Simulation summary

| compound | symmetry | case | experimental value | method | atomic volume [Å³ per atom] |
|---|---|---|---|---|---|
| BiInMgSn | #99 | - | - | TM | 25.7 |
| Hf₃SSe₂Te₃ | #156 | - | - | rev-vdW-DF2 | 26.8 |
| Mo₉Ta₃W₄ | #221 | +0.8% isotropic strain within the (110) plane | - | PET-OMAD-S (machine-learned potential) | 15.9 |
| Ag₂CdS₂Se₂Si | #5 | +0.8% isotropic strain within the (001) plane | - | PET-MAD-S 1.6 (machine-learned potential) | 24.0 |
| Zr2N2Te | Immm | - | - | PBEsol | 19.2 |
| MgO₄Ti₂ spinel | #227 | +2.4% [111] uniaxial strain | - | PET-OMAD-S (machine-learned potential) | 10.8 |
| AlV₂W | #131 | - | - | PET-OMat-S (machine-learned potential) | 14.5 |
| S₇Se₃SnZr₄ | #156 | - | - | PET-OMAD-S+D3(BJ) (machine-learned potential) | 21.3 |
| Al₅As₄InP₂ | #156 | at p = 2 GPa | - | HSE06 | 22.3 |
| Pt₂S₆Zr | #12 | -0.5% [010] uniaxial strain | - | rev-vdW-DF2 | 19.8 |
| S₂Se₆Sn₃W | #156 | - | - | rev-vdW-DF2 | 24.1 |
| C₄Cl₃CoO₄Si | #146 | - | - | rVV10 | 18.7 |
| AlAs₄B₂Ga | #1 | - | - | PBEsol | 18.1 |
| Cd₂Pb₃S₅ | #139 | -1.5% isotropic strain within the (100) plane | - | r2SCAN+rVV10 | 23.5 |
| silver orthothiophosphate (Ag₃PS₄) | #121 | -2% isotropic strain within the (001) plane | unstrained Ag3PS4 (Pmn21): volume 21.32 Å³/atom (diffraction) | HSE06 | 21.7 |
| MgNi₄Si₃Y₂ | #115 | - | - | r2SCAN | 15.4 |
| AsSe₂ | #12 | at p = 4 GPa | - | PET-MAD-S 1.6+D3(BJ) (machine-learned potential) | 22.2 |
| Fe₅Ga | #123 | - | - | PBEsol | 11.3 |
| Hg₂Mg₃S₃Te₂ | #119 | - | - | PET-MAD-S 1.6 (machine-learned potential) | 27.8 |
| C₃Ge₄NbSi₆ | #160 | - | - | r2SCAN | 16.6 |
| AlAsInP | #156 | +3% [11̄00] uniaxial strain | - | BLYP | 26.6 |
| CoFe | #12 | - | CoFe (Pm-3m): volume 11.66 Å³/atom (diffraction) | EAM (force field) | 11.3 |
| elemental nitrogen (N) | #194 | at p = 0.5 GPa | - | rev-vdW-DF2 | 19.3 |
| YCoGa5 | P4/mmm | - | - | MACE-MPA-0 (machine-learned potential) | 17.5 |